{"compound": "Cu2ErScTe4", "space_group": "P2/m, No. 10", "method": "r²SCAN+rVV10", "bulk modulus [GPa]": 51}
{"compound": "double perovskite barium magnesium tungstate", "method": "r2SCAN meta-GGA", "bulk modulus [GPa]": 135, "lab value": "bulk modulus = 137 GPa (powder, high-pressure equation of state)"}
{"compound": "Al8Fe4U", "space_group": "I4/mmm, No. 139", "method": "r2SCAN meta-GGA", "bulk modulus [GPa]": 117}
{"compound": "NbTe5", "space_group": "Cmcm, No. 63", "method": "r²SCAN+D4", "bulk modulus [GPa]": 21}
{"compound": "Sc3Se2Te2", "space_group": "C2/m, No. 12", "method": "r2SCAN meta-GGA", "bulk modulus [GPa]": 58}
{"compound": "L12 Co3Ta", "method": "r2SCAN meta-GGA", "bulk modulus [GPa]": 251}
{"compound": "N5ScU4", "space_group": "I4/mmm, No. 139", "method": "r2SCAN meta-GGA", "bulk modulus [GPa]": 195}
{"compound": "AgSb3Zr5", "space_group": "P63/mcm, No. 193", "method": "r2SCAN meta-GGA", "bulk modulus [GPa]": 121}